Computed values

BEEF-vdW run on CoNi₂Ru₄ [Fmm2] finished: density of states N(E) averaged over approximately EF ± 0.4 eV = 1.397 states/eV per atom, spin polarization near the Fermi level = -2.35 %, maximum site-projected spin moment = 0.854 μB
MS1 run on Mn₄RuW [F4̄3m], W-site Mo (Mo(W)), 1 in 4 (remark: doubtful: the average over energy may be far from the value at the Fermi level itself, and can even change the other way) finished: density of states N(E) averaged over approximately EF ± 0.4 eV = 1.082 states/eV per atom
SCAN+rVV10 run on Al₅Ir₆Zr [Cmmm], (010) surface plane, 12.5 Å film (remark: doubtful: it includes the strain energy of another functional's geometry) finished: surface formation energy = 2.9 J m-2
PBEsol run on BaGeO₅Zr [C2/c], Ge-site Bi (Bi(Ge)), 1 in 4 finished: energy of substitution = 3.5 eV
HSE06 run on CuF₆Sr₂ [Cmce], neutral Sr vacancy (V(Sr)), 36-atom cell (remark: doubtful) finished: theoretical largest eigenvalue gap in the neighborhood of the Fermi level = 4.715 eV, net spin magnetic moment per cell = 2 μB
r2SCAN+D3(BJ) run on Cs2HgSnTe4 [I-42m], (100) surface, 13.5 Å film finished: surface formation energy = 0.3 J m-2
HSE06 run on Fe₄Ge [I4/m] (remark: doubtful: it includes the strain energy of another functional's geometry) finished: E_form = 0.0 eV per atom
HSE06 run on cubic perovskite caesium cadmium fluoride, Cd-site Al (Al(Cd)), 1 in 7 (remark: doubtful: it includes the strain energy of another functional's geometry) finished: energy of substitution = -2.7 eV
HSE06 run on ordered Cd₀.₆Zn₀.₄S [Cm], Cd-site Ga (Ga(Cd)) (site 2 of 3), 1 in 9 finished: theoretical largest eigenvalue gap in the neighborhood of the Fermi level = 1.980 eV, theoretical E_gap (HOMO-LUMO) = 0.000 eV
HSE06+D3(BJ) run on BiMgZn [C2/m] finished: theoretical band gap = 0.0 eV
r2SCAN0 run on CdRbTbTe₃ [Cmcm] (remark: not the ground state) finished: maximum site-projected spin moment = 5.894 μB
HSE12s run on TiAu, (100) film, about 14 Å thick (remark: doubtful) finished: work function = 4.3 eV
LDA run on C₃Ca₃Se [P6̄m2] (remark: doubtful: it includes the strain energy of another functional's geometry) finished: E_form = -0.6 eV per atom
r2SCAN+rVV10 run on Mo2V2Se7Te [Cm], neutral Se vacancy (site 6 of 7), 24-atom cell (remark: doubtful) finished: density of states N(E) averaged over approximately EF ± 0.4 eV = 0.247 states/eV per atom, net spin magnetic moment per cell = 0.017 μB, maximum site-projected spin moment = 1.088 μB
r2SCAN+D4 run on NiAs-type aluminum monophosphide, (112̄0) surface plane, 5.4 Å film (remark: doubtful: it includes the strain energy of another functional's geometry) finished: surface formation energy = 1.3 J m-2
PBEsol run on CHfN₃Zr₃ [P4mm] finished: K0 = 264 GPa
HSE06 run on La₅S₈Y₃ [R3̄m], neutral Y-on-La antisite (Y(La)) (site 1 of 3), 32-atom cell finished: theoretical E_gap (HOMO-LUMO) = 0.000 eV
AM05 run on Fe₂O₆Sr [P3̄1m] (remark: doubtful: it includes the strain energy of another functional's geometry) finished: E_form = -1.6 eV per atom
MACE-MPA-0 (machine-learned potential) run on PtSc₃Si₂Zn₃ [P6̄2m] finished: K0 = 88 GPa
HSE06 run on Al₂GeMn [Cmcm], (001) surface plane, 3.9 Å film (remark: doubtful) finished: work function = 4.1 eV
PBEsol run on Ga₃La₂Pt₄Si [C222], neutral Pt vacancy (V(Pt)) (site 3 of 3), 30-atom cell finished: density of states N(E) averaged over approximately EF ± 0.4 eV = 0.560 states/eV per atom
r2SCAN-L run on ZnGa₂O₄ (zinc gallium oxide) [Imma], Zn-site Mg (Mg(Zn)), 1 in 4 (remark: doubtful: it includes the strain energy of another functional's geometry) finished: energy of substitution = -3.1 eV
r2SCAN run on Hf₄N₅Sc [R3̄m], neutral N vacancy (V(N)) (site 3 of 3), 30-atom cell, from the pure elements (remark: doubtful) finished: E_form = 4.2 eV
PET-MAD-S 1.6+D3(BJ) (machine-learned potential) run on KSnFBr2 [P21/m] (remark: without LO-TO splitting) finished: top zone-centre optical mode = 431 cm^-1
r2SCAN run on Cu₂La₂O₅ [Pbam], Cu-site Cd (Cd(Cu)), 1 in 8 finished: unit-cell parameter a = 5.598 angstrom, b-axis lattice constant = 10.45 angstrom, c = 3.895 angstrom, avg. dopant–NN distance (4 neighbors) = 2.158 angstrom, change in cell volume per atom = 2.341 %
PBEsol run on PtSeTe [P21/m], neutral Pt-on-Se antisite, 24-atom cell finished: mean outward NN displacement Δr around the defect = -0.037 angstrom, greatest distance moved by any host atom = 0.385 angstrom
vdW-DF3-opt2 run on C₅Hf₂Ti₆ [Cm] finished: density of states N(E) averaged over approximately EF ± 0.4 eV = 0.503 states/eV per atom
LDA run on Y4Zn3Al [Pmmm], neutral C interstitial, 32-atom cell, from the pure elements (remark: doubtful: it includes the strain energy of another functional's geometry) finished: E_form = -0.2 eV
PBEsol run on AlCoTi₂ [R3m] finished: average volume per atom = 15 A^3/atom
EAM (force field) run on Ag₂AuPt [R3̄m], (112̄0) surface plane, 4.2 Å film finished: surface formation energy = 1.5 J m-2
HISS run on Ag7Cu2 [P-3m1] finished: theoretical band gap = 0.0 eV
HSE06 run on rhombohedral tetraaluminium tricarbide [R3̄m], Al-site Ir (Ir(Al)) (4-fold site), 1 in 36 finished: theoretical largest eigenvalue gap in the neighborhood of the Fermi level = 1.463 eV, theoretical E_gap (HOMO-LUMO) = 1.463 eV [experiment: undoped Al4C3 (R-3m): band gap 2.3 eV (single crystal, optical absorption)]